First-principles data

With r²SCAN+rVV10, we obtain for NaPrSeS (space group #123) (remark: 4f moments left out) a net magnetic moment μ of 0.0 μB/atom.

With r²SCAN+rVV10, we obtain for YAg₃Te₃ (space group #148) a calculated E_g (direct) of 1.38 eV.

Calculations on Hf₂B₂N (space group #194) (spin-orbit: if heavy) with the Boltzmann equation for a metal (r²SCAN, scaled by Ziman's formula, with PBEsol's spin-orbit correction) yield a r2SCAN Ziman electron-phonon resistivity at 77 K, SOC-corrected where applicable of 2.87 uOhm cm.

Calculations on GeH (space group P-3m1) with r²SCAN+rVV10 yield a ΔH_f of 0.1 eV per atom.

With r²SCAN, we obtain for Li6Al2Si (space group P-3m1) a ρ(300 K) for 8 nm × 8 nm wire from r2SCAN of 33.6 uOhm cm and a ρ_ph(300 K) × density of 32.7 μΩ cm g/cm³.

With r²SCAN, we obtain for Ba3Al2Sb4 (space group Fdd2) a net magnetic moment μ of 0.0 μB/atom.

With PBE0, we obtain for Mg₂Mo₃O₈ (space group #186) a volume of 11 A^3/atom. In experiments on it, the volume is 10.93 Å³/atom (293 K, diffraction).

Calculations on Co₇Si₁₂O₂₄Cl₁₄ (space group #147) with r²SCAN+U+rVV10 (remark: the magnetic order is undecided) yield a net magnetic moment μ of 0.4 μB/atom.

Calculations on Nd₂CuSbO₇ (space group #74) with r²SCAN+U (remark: 4f levels left out) yield a calculated band gap of 1.1 eV.

With r²SCAN with the coupling to phonons, we obtain for LaFeSi3 (space group I4mm) a Sommerfeld constant from r2SCAN with any spin-orbit coupling correction included of 7.01 mJ/(mol K²).

With r²SCAN+U, we obtain for Cu₂Ti₂GeO₈ (space group #12) (remark: without LO-TO splitting) an ω_max(Γ) of 717 cm⁻¹.

With r²SCAN, we obtain for a (010)-oriented surface of Co₂NiPt (space group #63) a work function φ of 5.0 eV.

With r²SCAN, we obtain for a (101̄0)-oriented surface of Li₂CoSi₃ (space group #194) (spin polarisation off) a work function φ of 3.8 eV.

With r²SCAN+U, we obtain for Ti2O2Te (space group C2) a bulk elastic modulus of 123 GPa.

With r²SCAN+U, we obtain for RhVO4 (space group Cm) (no spin) a density of 5.94 g/cc.

With r²SCAN, we obtain for a (201)-oriented surface of Cu₄Te₅Se (space group #59) a surface formation energy of 0.3 J m-2.